First-principles data

At the r²SCAN level, tetragonal LaV$_2$Si$_2$C in No. 123 shows a formation enthalpy of -0.68 eV per atom.
According to AM05, LuHf2NbO8 in I-4m2 has an electron band mass of 1.07 m_0.
According to HSE, BiCuHf2N4 in Cmcm (remark: doubtful: it includes the strain energy of another functional's geometry) has a formation enthalpy of -0.63 eV per atom.
At the revTPSS level, tetragonal Zn$_3$Hg$_2$S$_4$Se in No. 119 shows a hole effective mass (harmonic mean over directions) of 0.209 m_0.
According to HISS, orthorhombic PbGa$_2$Se$_2$Te$_2$ in No. 66 has a mean atomic volume of 29.4 Å³ per atom.
According to HSE, Ag3HfF7 in R3m has a calculated minimum direct band gap of 3.348 eV and a median optical excitation energy of 12.04 eV.
According to GGA-PBEsol, wolframite indium tantalate in No. 13 (-3% uniaxial strain along [100], other dimensions held) (remark: without LO-TO splitting) has an ω$_{max}$(Γ) of 834 cm⁻¹. In experiments on unstrained InTaO4 (P2/c), the highest zone-centre phonon is 829 cm⁻¹ (powder, Raman scattering).
According to PET-OMAD-S (machine-learned potential), tetragonal V$_5$Se$_4$ (vanadium selenide) in No. 87 (+4.5% uniaxial strain along [100]) has a strain-induced change in total energy of 12.51 meV/atom and a σ$_{uniaxial}$ (tensile > 0) of 5.788 GPa.
At the MGGAC level, tetragonal Pd$_2$CuGa intermetallic in No. 123 (+1.6% biaxial strain in the (001) plane) shows an average DOS within approximately ±0.2 eV of the Fermi level of 0.204 states/eV per atom and a ⟨v$_F$⟩ of 6.452 10⁵ m/s.
At the HSE level, monoclinic Li$_5$RuO$_4$ (lithium ruthenium oxide) in No. 12 shows a net magnetization of 0.30 μB per atom.
According to SCAN, tetragonal Pd$_5$SnPb intermetallic in No. 123 has an average DOS within approximately ±0.2 eV of the Fermi level of 0.236 states/eV per atom.
At the HSE level, cubic Ta$_6$IrRh intermetallic in No. 200 shows a ν$_H$ of 0.274, a polycrystalline longitudinal sound velocity of 5.056 km/s, an isotropic aggregate V$_S$ of 2.821 km/s and a Debye temperature from elastic constants of 364.4 K.
According to rVV10, triclinic C$_4$H$_8$N$_2$O$_2$Te in No. 2 has a calculated bandgap energy of 1.77 eV.
At the GGA-PBEsol level, trigonal MnNi$_3$Ga$_2$ intermetallic in No. 164 (spins up-up-down) shows an average nearest-neighbor distance of 2.446 Å.
According to r²SCAN, rhombohedral Mg$_3$Pt$_2$In$_2$ intermetallic in No. 166 (on the lattice of Mg3Ni2In2) has an average DOS within approximately ±0.2 eV of the Fermi level of 0.262 states/eV per atom, a Hill-averaged shear modulus G$_H$ of 37.44 GPa, a VRH-averaged elastic modulus E of 103.0 GPa, an elastic stiffness constant C$_{11}$ of 237.3 GPa, an elastic stiffness constant C$_{12}$ of 182.0 GPa and an elastic stiffness constant C$_{13}$ of 68.37 GPa.
According to HSE, Al3RhCo4Ir4 in P2/m (remark: doubtful: it includes the strain energy of another functional's geometry) has a formation enthalpy of -0.58 eV per atom.
At the PET-MAD-S 1.6 (machine-learned potential) level, ScTaRuIn in P4mm shows a formation enthalpy of -0.38 eV per atom.
According to LDA, scheelite-type PWO has an electron band mass of 0.92 m_0.
At the mBEEF level, Ta8Co2AlGa in P422 shows an average DOS within approximately ±0.4 eV of the Fermi level of 0.811 states/eV per atom.
According to GGA-PBEsol, tetragonal Ca$_3$LaPd$_4$ intermetallic in No. 123 (remark: without LO-TO splitting) has an ω$_{max}$(Γ) of 242 cm⁻¹.
According to GGA-PBEsol, orthorhombic GaAl$_5$As$_6$ (gallium aluminum arsenide) in No. 25 (at 1 GPa) (remark: without LO-TO splitting) has an ω$_{max}$(Γ) of 383 cm⁻¹.
At the r²SCAN level, hexagonal Mo$_3$Ir$_2$Ni intermetallic in No. 187 shows an average DOS within approximately ±0.2 eV of the Fermi level of 0.855 states/eV per atom, a Hill-averaged shear modulus G$_H$ of 108.5 GPa, a VRH-averaged elastic modulus E of 289.9 GPa, an elastic stiffness constant C$_{11}$ of 422.3 GPa, an elastic stiffness constant C$_{12}$ of 273.9 GPa and an elastic stiffness constant C$_{13}$ of 186.8 GPa.
At the r2SCAN+rVV10 level, monoclinic ZrTiSSe$_3$ in No. 6 (+1.5% uniaxial strain along [001]) shows a mean atomic volume of 23.4 Å³ per atom.
According to GGA-PBEsol, cubic Ni$_8$N (nickel nitride) in No. 225 (spins alternating (111) planes) has a net magnetization of 0.00 μB per atom.